Simulation summary

[LDA] TiPt2Al (space group Fm-3m): atomic volume = 14.7 Å3/atom
[HISS] beta-ZrSi, ε_[001] = -1%, uniaxial: atomic volume = 17.3 Å3/atom; vs expt.: unstrained ZrSi (Cmcm): volume 17.49 Å³/atom (diffraction)
[r2SCAN] V4Re3 (space group R-3m): atomic volume = 13.7 Å3/atom
[SevenNet-l3i5 (machine-learned potential)] Co5Mo3 (space group P4/mmm) (remark: not the ground state; doubtful: it relaxed to a cell whose proportions differ from the given one's by over 8%): atomic volume = 12.7 Å3/atom
[HSE06+D3] thiourea (CH4N2S) phase VI, 3 GPa: atomic volume = 9.1 Å3/atom
[PBEsol] NbCu3Al (space group Cmcm): atomic volume = 13.3 Å3/atom
[PBEsol] Fe4CoGa5 (space group P4/mmm): atomic volume = 11.6 Å3/atom
[PBEsol] Hf3PdCoAgAl3 (space group P-6): atomic volume = 16.6 Å3/atom